{"compound": "LuIn3", "space_group": "Pm-3m, no. 221", "method": "DFT-LDA", "volume per atom [Å³ per atom]": 22.2, "observed": "volume = 23.59 Å³/atom (diffraction)"}
{"compound": "In5N2PAs2", "space_group": "R3m, no. 160", "method": "rSCAN", "calculated VBM–CBM gap [eV]": 0.00}
{"compound": "CsRbNiH4", "space_group": "I-4m2, no. 119", "method": "PET-OMat-S (machine-learned potential)", "lowest Γ-point phonon frequency excluding acoustic modes (imaginary reported as negative) [cm-1]": 59.65}
{"compound": "ordered Rb0.5Na2.5As", "space_group": "Immm, no. 71", "method": "HSE", "ΔEf [eV/atom]": -0.43}
{"compound": "Hf2ZrCo3", "space_group": "P4/mmm", "method": "GGA-PBEsol", "remark": "without LO-TO splitting", "ω_max(Γ) [cm-1]": 188}
{"compound": "C10H4Br4N2", "space_group": "Cc, no. 9", "method": "r2SCAN-L", "calculated min. direct gap [eV]": 3.323}
{"compound": "Na2GeSSe2", "space_group": "Cmc2_1, no. 36", "method": "r²SCAN", "volume per atom [Å³ per atom]": 27.4}
{"compound": "Y2Co3RhB4C2", "space_group": "C222, no. 21", "method": "HSE", "remark": "doubtful: the average over energy may be far from the value at the Fermi level itself, and can even change the other way", "electronic density of states near the Fermi level (within about 0.4 eV) [states/eV per atom]": 0.302}
{"compound": "CuGaO2", "space_group": "Pna21", "system": "-1.6% biaxial strain in the (010) plane", "method": "MACE-MPA-0 (machine-learned potential)", "volume per atom [Å³ per atom]": 12.1, "observed": "unstrained CuGaO2 (Pna21): volume = 11.90 Å³/atom (293 K, diffraction)"}
{"compound": "BaMg3O4", "space_group": "Cmmm, no. 65", "method": "r2SCAN+rVV10", "directionally averaged hole effective mass (harmonic mean) [m₀]": 1.052}
{"compound": "YPdGa", "space_group": "P-62m, no. 189", "method": "r²SCAN", "volume per atom [Å³ per atom]": 19.6}
{"compound": "TaCo4Al5", "space_group": "P4/mmm, no. 123", "method": "r2SCAN+SOC", "electronic density of states near the Fermi level (within about 0.2 eV) [states/eV per atom]": 0.404}